First-principles data

1. FeNi2O4 (Fd-3m), +0.5% biaxial strain in the (001) plane: PBEsol (remark: doubtful) average DOS within approximately ±0.4 eV of the Fermi level 0.764 states/eV per atom, strain energy 0.144 meV atom⁻¹, half-trace of the in-plane stress tensor (compression negative) 0.613 GPa
2. Mn6InZnN2 (P4/mmm): PBE computed energy band gap 0.00 eV
3. B2 CoFe: PBE (remark: doubtful) average Fermi velocity 3.432 10⁵ m/s
4. yttrium aluminum selenide YAlSe<sub>3</sub> (No. 167): PBEsol mass density 5.257 g/cm3, average nearest-neighbor distance ⟨d<sub>NN</sub>⟩ 2.572 Å, cell parameter a 7.028 Å, cell length c 15.63 Å, avg. NN distance at the Se site (2 neighbors) 2.520 Å
5. TaSnSe4 (P-6m2): LDA cell volume per atom 22.3 Å³/atom
6. Hf2Zr2Ti3N7 (R3m), +0.75% biaxial strain in the (0001) plane: LDA cell parameter a 3.118 Å, cell length c 52.45 Å, mass density 8.809 g/cm3, average nearest-neighbor distance ⟨d<sub>NN</sub>⟩ 2.177 Å, d<sub>min</sub>(Zr–first shell) 2.238 Å, longest Zr–X distance (X = first-shell neighbor) 2.247 Å
7. indium scandium nitride InScN<sub>2</sub> (No. 156): PET-MAD-S 1.6 (machine-learned potential) K<sub>0</sub> 132 GPa
8. Pd<sub>3</sub>TeSe<sub>5</sub> (No. 157): PBEsol average DOS within approximately ±0.2 eV of the Fermi level 0.401 states/eV per atom
9. SbSe (No. 225): AM05 cell volume per atom 25.8 Å³/atom
10. AlB<sub>3</sub>N<sub>4</sub> (No. 187), P = 1.5 GPa: r2SCAN+D4 cell volume per atom 10.2 Å³/atom
11. Cs<sub>3</sub>BrI<sub>2</sub> (No. 139), -0.75% (001) biaxial strain: PBE computed direct band gap 4.016 eV
12. GeCPb6 (Cm): BLYP average DOS within approximately ±0.2 eV of the Fermi level 0.449 states/eV per atom
13. gallium telluride GaTe, isolated sheet: PBE in-plane ⟨Y<sub>2D</sub>⟩ 53.84 N/m
14. zinc tin hafnium oxide Zn<sub>2</sub>SnHfO<sub>6</sub> (No. 146): HSE06@PBE computed direct band gap 4.563 eV
15. Cd2SeSO8 (Amm2), (001) biaxial strain, ε = -1.6%: PBE hole eff. mass (directional harmonic avg.) 1.652 m_e, strain energy 3.232 meV atom⁻¹, half-trace of the in-plane stress tensor (compression negative) -2.014 GPa
16. PbVO<sub>2</sub>Se (No. 123): SevenNet-l3i5 (machine-learned potential) elastic modulus C<sub>44</sub> 16.92 GPa
17. zinc-blende InP (No. 216): r2SCAN cell volume per atom 25.7 Å³/atom; vs experiment: volume = 25.41 Å³/atom (diffraction)
18. Bi<sub>2</sub>O<sub>2</sub>Se (No. 160): rev-vdW-DF2 softest optical mode frequency at q = 0 (negative if unstable) -29.90 cm⁻¹
19. MoTiSr2O6 (I4/m): r2SCAN net magnetization 0.19 Bohr magnetons per atom
20. CdZnSeTe (R3m), +1.6% biaxial strain in the (0001) plane: revPBE+D3(BJ) strain energy 3.383 meV atom⁻¹, half-trace of the in-plane stress tensor (compression negative) 1.363 GPa
21. gold indium tin antimonide Au<sub>2</sub>In<sub>2</sub>SnSb (No. 25): MACE-MPA-0 (machine-learned potential) softest optical mode frequency at q = 0 (negative if unstable) 17.74 cm⁻¹
22. SnBiSbTe4, sheet: LDA m<sub>e</sub>* 0.10 m_e
23. Au<sub>2</sub>Ag intermetallic (No. 194): PBEsol cell volume per atom 17.1 Å³/atom
24. YNi<sub>3</sub>Ga<sub>2</sub> intermetallic (No. 191): PBE cell parameter a 8.912 Å, cell length c 3.934 Å; vs experiment: a = 8.7, c = 4.115 Å (diffraction)
25. wurtzite InN (No. 186), P = 4.5 GPa: PBE+D3 cell volume per atom 15.7 Å³/atom; vs experiment: InN (P63mc) at ambient pressure: volume = 15.39 Å³/atom (diffraction)
26. TiBaN2 (P-6m2): LDA (remark: doubtful) net magnetization 0.11 Bohr magnetons per atom
27. CdZn<sub>3</sub>S<sub>3</sub>Se (No. 6), +1.5% (001) biaxial strain: PBEsol cell volume per atom 21.7 Å³/atom
28. AuCuSn<sub>2</sub> intermetallic (No. 156): PBE average DOS within approximately ±0.4 eV of the Fermi level 0.351 states/eV per atom
29. ReSeTe, isolated sheet: PBEsol average nearest-neighbor distance ⟨d<sub>NN</sub>⟩ 2.559 Å, separation of the outermost nuclei along the surface normal 3.193 Å, cell parameter a 3.518 Å, avg. NN distance at the Re site (6 neighbors) 2.585 Å
30. CsCl-type CsAu, under uniaxial strain of +2.4% in the [001] direction: LDA softest optical mode frequency at q = 0 (negative if unstable) 66.96 cm⁻¹
31. Sr2HfPbO6 (Pmm2): PBE computed energy band gap 0.88 eV
32. δ-NbN: PW91 average DOS within approximately ±0.2 eV of the Fermi level 0.505 states/eV per atom